Simulation summary

Calculations on ruthenium diselenide (RuSe$_2$) in C2/m with SCAN+rVV10 yield a volume of 20.4 Å³/atom. As measured, RuSe2 (Pa-3) has a volume of 17.41 Å³/atom (diffraction).
Calculations on Mg2ZnN2 in I4/mmm with r2SCAN meta-GGA yield a lattice constant a of 3.128 Å, a lattice constant c of 12.13 Å, a density of 3.973 g/cm³ and a mean distance to the nearest neighbour of 1.956 Å.